Simulation summary

compound  space group  case  functional  remark  result  observed
HfMnB  P-62m  -  GGA-PBE  doubtful: it includes the strain energy of another functional's geometry  formation energy per atom -0.53 eV/atom  -
Ti₂N₂O  Cmc2₁  -3% uniaxial strain along [001]  GGA-PBE  -  average electron effective mass 0.98 m_0  -
marcasite-type FeSe₂  Pnnm  -  GGA-PBEsol  -  a-axis length 4.726 Å; length of lattice vector b 5.694 Å; c-axis lattice parameter 3.549 Å; volumetric mass density 7.436 g/cm^3; average nearest-neighbor distance 2.330 Å  a = 4.789, b = 5.777, c = 3.579 Å (148 K, diffraction, on the paper's own axes), density 7.05 g/cm³ (marcasite, from X-ray cell)
ordered GaP₀.₃₇₅As₀.₂₅Sb₀.₃₇₅  Pm  -  DFT-LDA  -  formation energy per atom -0.23 eV/atom  -
Y₃ScO₆  Cm  -  GGA-PBE  -  average nearest-neighbor distance at the 7-coordinate Sc site 2.355 Å  -
GaAl5As6  Cm  -  HSE06@PBE  -  calculated bandgap energy 1.77 eV  -
RbPb2PBr2  P-6m2  +2% biaxial strain in the (0001) plane  GW (G0W0 from PBE)  -  calculated minimum direct energy gap 0.454 eV  -
MoSeS  P6̄m2  +1.5% biaxial strain in the (0001) plane  GFN1-xTB (tight binding)  doubtful: it relaxed to a cell whose proportions differ from the given one's by over 8%  atomic volume 19.6 Å³ per atom  -
Ta3VO10  Pm  -  vdW-DF-C09  -  directional harmonic mean hole mass ⟨1/mh*⟩⁻¹ 2.920 m_0  -
SnPbGe2  P-4m2  -1.5% biaxial strain in the (110) plane  PW91  -  atomic volume 31.7 Å³ per atom  -
spinel Co₂TiO₄  Fd3̄m  -  r²SCAN  -  average DOS within approximately ±0.4 eV of the Fermi level 0.522 states/eV per atom; degree of spin polarisation around EF -99.97 %; highest spin moment of any atom 2.642 μ_B  Co2TiO4 (alloy, Fd-3m): ordered moment 2.11 μB (for Co, 1.6 K, neutron powder diffraction)
α-quartz GeO2  P3121  -  GW (G0W0 from PBE)  -  calculated minimum direct energy gap 5.998 eV  band gap 6.6 eV (hexagonal, quartz type)
ordered In₀.₂₅Al₀.₇₅Sb₀.₅As₀.₅  Amm2  -  r2SCAN+D3(BJ)  -  polycrystalline shear modulus in the Voigt-Reuss-Hill approximation 34.16 GPa; Young's modulus (Voigt–Reuss–Hill average) 86.70 GPa; Hill-averaged Poisson ratio 0.269; Vickers hardness predicted by an empirical model 5.158 GPa; polycrystalline longitudinal elastic wave velocity vl 4.886 km s⁻¹  -
ordered Ta₀.₅Nb₀.₅HfSi₂  Pmmm  -  GGA-PBE  doubtful: it includes the strain energy of another functional's geometry  formation energy per atom -0.35 eV/atom  -
Ni4SiGe3  Pm  +2% uniaxial strain along [010]  r²SCAN  -  maximum first-shell bond length around germanium 2.824 Å; average transverse strain -0.719 %  -
cubic Cs₂AgBiBr₆  -  -0.8% biaxial strain in the (001) plane  r2SCAN+rVV10  -  calculated bandgap energy 1.47 eV  unstrained Cs2AgBiBr6 (cubic double perovskite, Fm-3m): band gap 2.22 eV (powder, UV-Vis absorption)